crystal  space group  case  functional  remark  energy of formation [eV/atom]  observed
HfTi2MoSi8  Pm  -  SCAN  doubtful: it includes the strain energy of another functional's geometry  -0.40  -
Tl6BiSbO6  Cm  -  r2SCAN  doubtful: it includes the strain energy of another functional's geometry  -0.88  -
Cd2MnZnTe4  Cm  -  rSCAN  doubtful: it includes the strain energy of another functional's geometry  -0.54  -
BaSc2NbO6  R32  -  MACE-MPA-0 (machine-learned potential)  -  -2.99  -
GeBi2SeTe3  -  sheet  rSCAN  -  -0.22  -
MnP-type palladium monogermanide  -  -  PW91  doubtful: it includes the strain energy of another functional's geometry  -0.44  -
WNbCN  R3m  -  vdW-DF  -  -0.46  -
GeZrO4  P-4m2  -  SevenNet-0 (machine-learned potential)  -  -2.25  -
Ti2N  R-3m  -  PBEsol  -  -1.58  Ti2N (P42/mnm): formation enthalpy -397.4 kJ/mol (handbook value quoted as experimental)
BaSrHf2O6  P4/mmm  -  PBE  -  -3.39  -
Ta5WN6  Cm  -  r2SCAN  -  -1.12  -
LiAgO  I4/mmm  started as I4/mmm  LDA  doubtful: it includes the strain energy of another functional's geometry  -1.20  -
VMoSe5  I4mm  -  revTPSS  doubtful: it includes the strain energy of another functional's geometry  0.02  -
vacancy-ordered double perovskite cesium hexachlorostannate  -  -  MACE-MPA-0 (machine-learned potential)  -  -1.66  -
Nb6PbGe  P-6m2  -  PBEsol  -  0.00  -
Ta2AgCu3  P3m1  -  optB86b-vdW  -  0.23  -
Hf2VNi7  P-1  -  PBE  -  -0.39  -
FeCo3PtNi3  P-4m2  -  vdW-DF-C09  doubtful: it includes the strain energy of another functional's geometry  -0.03  -
lead scandium niobate  Pmm2  -  PBEsol  -  -2.37  -
Pt2Te2SeS  Pm  -  PET-MAD-S 1.6 (machine-learned potential)  -  -0.43  -
ScSbSe3  R3m  -  r2SCAN  doubtful: it includes the strain energy of another functional's geometry  -1.08  -
Ti4Si3Ge  Cmmm  -  LDA  -  -0.60  -
ZrTiNbN3  P3m1  -  PBE  -  -1.44  -
Nb3Fe2CoB  Fd-3m  -  PBE  -  -0.16  -